Computed values

CdSn3O4, aluminum-on-tin substitution (site 1 of 2) in a sheet, 8.33% Al doping by DFT-PBEsol (remark: doubtful: the average over energy may be far from the value at the Fermi level itself, and can even change the other way) => N(E) within ~0.4 eV of E_F 0.128 states/eV per atom
CaZrPt6B (P4mm), neutral Ca vacancy, 36-atom cell by DFT-PBEsol => N(E) within ~0.4 eV of E_F 0.322 states/eV per atom
Y2AlSi2 (C2/m, No. 12) by DFT-PBE => N(E) within ~0.4 eV of E_F 0.433 states/eV per atom
TaNbC2 (P-6m2), P substituting for C, 25% P by WC => N(E) within ~0.4 eV of E_F 0.457 states/eV per atom
PdAs2 (I4/mmm) by TPSS => N(E) within ~0.4 eV of E_F 0.405 states/eV per atom
rocksalt ZrN by DFT-r2SCAN => N(E) within ~0.4 eV of E_F 0.322 states/eV per atom, G_VRH 159.4 GPa, E_Hill 398.1 GPa, C11 565.2 GPa, C12 113.5 GPa, C44 125.8 GPa [experimental value: shear modulus = 157 GPa (cubic rocksalt), Young's modulus = 510 GPa (fcc), C11 = 471 GPa (rock salt), C12 = 88 GPa (295 K, neutron scattering), C44 = 138 GPa (295 K, neutron scattering)]
ordered Sn0.125Ge0.875 (R3m, No. 160), neutral tin antisite on the germanium site (site 6 of 7), periodic cell with 32 atoms by DFT-PBEsol => N(E) within ~0.4 eV of E_F 0.078 states/eV per atom
RhIrO4 (Cmmm, No. 65), neutral iridium antisite on the rhodium site, periodic cell with 24 atoms by revPBE => N(E) within ~0.4 eV of E_F 0.510 states/eV per atom